DFT results

DFT (PBEsol) predicts that orthorhombic Pb2MgSSe2 (#71) (ε_biax = +1% in the (010) plane) has a mean atomic volume of 26 Å3/atom.

PBE+D3(BJ) gives rhombohedral scandium chloride (#148) a calculated E_gap of 3.7 eV.

DFT (PBE) predicts that cubic iron platinum (#221) (remark: not the ground state; without LO-TO splitting) has a highest-frequency Γ mode without LO–TO splitting of 160 cm-1.

DFT (PBEsol) predicts that C14 ZrMn2 has a near-Fermi-level density of states (DOS, window half-width ≈ 0.4 eV) of 1.291 states/eV per atom, a spin polarisation of the electronic states near the Fermi level of 12.16 % and a maximum atom-resolved spin moment of 0.930 μB.

DFT (PBEsol) gives trigonal magnesium germanium nitride (#156) (remark: doubtful: the gap is so narrow that the bands may be inverted) a conduction-band effective mass of 0.11 mₑ.

PET-MAD-S 1.6 (machine-learned potential) gives hcp Li (P63/mmc) (-2% uniaxial strain along [11-20]) a mean atomic volume of 21 Å3/atom. Measurements on unstrained Li (P63/mmc) find a volume of 21.34 Å³/atom (78 K, diffraction).

HSE06@PBE gives orthorhombic LiAuS (#70) a calculated lowest direct band-gap energy E_dir of 2.143 eV.

DFT-LDA predicts that trigonal GaBNAs (#156) (constrained to the GaBNP lattice) has a near-Fermi-level density of states (DOS, window half-width ≈ 0.2 eV) of 0.249 states/eV per atom and a mean Fermi speed of 9.831 10⁵ m/s.

DFT (PBE) predicts that tetragonal ZrMnC (#119) has a near-Fermi-level density of states (DOS, window half-width ≈ 0.2 eV) of 0.820 states/eV per atom, a spin polarisation of the electronic states near the Fermi level of 1.33 % and a maximum atom-resolved spin moment of 2.373 μB.

r2SCAN meta-GGA gives monoclinic Ge11Sn3 (#8) a D_calc of 5.412 g cm⁻³, a mean distance to the closest neighbouring atom of 2.497 angstrom, a unit-cell edge length a of 13.76 angstrom, a b lattice parameter of 4.149 angstrom, a lattice parameter c of 12.48 angstrom and a ∠(a, c) of the conventional cell of 95.79 degrees.

LDA+SOC gives cubic germanium telluride a formation energy of -0.1 eV atom⁻¹. In the lab, GeTe (R3m) shows a formation enthalpy of -7.8 kcal/mol (298 K).

DFT (PBEsol) gives cubic strontium titanate (#221) (constrained to the SrHfO3 lattice) a calculated E_gap of 1.6 eV. When unstrained SrTiO3 (perovskite, Pm-3m) is measured, the band gap is 3.3 eV.